compound & space group & system & theory & remark & result & experimental value \\
\hline
LaOsSi$_{3}$ & Fmm2 & - & HSE03 & - & DOS within ~0.4 eV of E$_{F}$ 0.303 states/eV per atom & - \\
Cu$_{4}$Hg$_{2}$SiGeS$_{8}$ & Pm & [100] axis strained uniaxially by +1% & MS-B86bl & - & calculated smallest direct gap 0.463 eV & - \\
MnPt8 & I4/mmm & +6.75% shear strain between [100] and [001] & PBEsol & without LO-TO splitting & top zone-centre optical mode 229 cm⁻¹ & - \\
Pd$_{2}$AuZn$_{6}$ & P$\bar{6}$2m & - & vdW-DF3-opt2 & - & volume 14.8 Å^3/atom & - \\
Cs2ThSnS4 & P2/m & - & HSE06 & doubtful: it includes the strain energy of another functional's geometry & heat of formation -1.46 eV atom⁻¹ & - \\
V$_{4}$C$_{3}$ & C2/m & - & r2SCAN+rVV10 & doubtful: it includes the strain energy of another functional's geometry & heat of formation -0.59 eV atom⁻¹ & - \\
Zr$_{6}$AlN & R$\bar{3}$ & - & PBEsol & - & elastic constant C$_{33}$ 208.4 GPa; elastic constant C$_{44}$ 37.05 GPa; ν (Hill average) 0.342; longitudinal acoustic velocity (polycrystalline average) 5.157 km/s; transverse elastic wave velocity in the polycrystal 2.529 km/s; elastic-constant Debye temperature T$_{D}$ 315.1 K & - \\
GST-124 & R3m & (0001) biaxial strain, ε$_{∥}$ = +2%, ε$_{⊥}$ = 0 & rVV10 & without LO-TO splitting & top zone-centre optical mode 163 cm⁻¹ & GeSb2Te4 (alloy, R-3m): highest zone-centre phonon = 172.5 cm⁻¹ (film, Raman scattering at 633 nm) \\
Mn$_{2}$Fe$_{4}$Al$_{3}$In$_{3}$ & I4/mmm & - & MACE-MPA-0 (machine-learned potential) & - & heat of formation 0.08 eV atom⁻¹ & - \\
Sc$_{3}$NiAu$_{2}$ & P4/mmm & - & HSE06 & - & DOS within ~0.2 eV of E$_{F}$ 0.506 states/eV per atom & - \\
Cu2AsTe & P-6m2 & - & HISS & - & DOS within ~0.2 eV of E$_{F}$ 0.420 states/eV per atom; ⟨v$_{F}$⟩ 8.807 10⁵ m/s & - \\
BaMg$_{3}$S$_{4}$ & P6$_{3}$/mmc & in the unit cell of BaMg$_{3}$Se$_{4}$ & HSE06 & - & calculated smallest direct gap 2.850 eV & - \\
ZnTl2SiSe4 & I-42m & - & SOGGA11 & doubtful: it relaxed to a cell whose proportions differ from the given one's by over 8% & volume 37.1 Å^3/atom & - \\
K$_{2}$YO$_{6}$I & Fm$\bar{3}$m & +3% isotropic strain within the (001) plane & HSE06 & - & min. optical phonon freq. at Γ (imag. as negative) 109.6 cm⁻¹ & - \\
Ti$_{3}$Al$_{5}$ & Fmm2 & - & PBEsol & - & DOS within ~0.2 eV of E$_{F}$ 0.927 states/eV per atom; G$_{Hill}$ 36.36 GPa; modulus of elasticity (Hill average) 97.81 GPa; ν (Hill average) 0.345; longitudinal acoustic velocity (polycrystalline average) 6.540 km/s; transverse elastic wave velocity in the polycrystal 3.182 km/s & - \\
CsRb$_{3}$H$_{4}$Se$_{4}$ & P1 & - & PBEsol & - & heat of formation -0.69 eV atom⁻¹ & - \\
HfSn2GeO8 & C2/m & - & TPSS & doubtful: it includes the strain energy of another functional's geometry & heat of formation -2.17 eV atom⁻¹ & - \\
In$_{3}$Al$_{2}$P$_{4}$Sb & R3m & +3% isotropic strain within the (0001) plane & PBEsol & without LO-TO splitting & top zone-centre optical mode 420 cm⁻¹ & - \\
Ba3Pd3Zn3GaSi2 & Cm & - & r2SCAN & doubtful & ΔE$_{mix}$ vs. R3m BaPdZnGa and R3m BaPdZnSi 2.469 meV/atom & - \\
Ag$_{2}$CdHfS$_{2}$Te$_{2}$ & Fmm2 & - & HSE06 & doubtful & electron effective mass m* 0.69 mₑ & - \\
Ba$_{3}$SrC$_{8}$ & C2 & - & PBEsol & - & static dielectric constant 10.3 & - \\
MgCdHg$_{3}$S$_{5}$ & R3m & - & r2SCAN & - & electron effective mass m* 0.08 mₑ & - \\
B19 TiPt & Pmma & +1.5% uniaxial strain along [001] & HSE06 & - & volume 15.4 Å^3/atom & unstrained TiPt (Pm-3m): volume = 16.26 Å³/atom (diffraction) \\
SrPt$_{3}$Ag$_{2}$ & P6/mmm & - & PBEsol & - & volume 19.1 Å^3/atom & - \\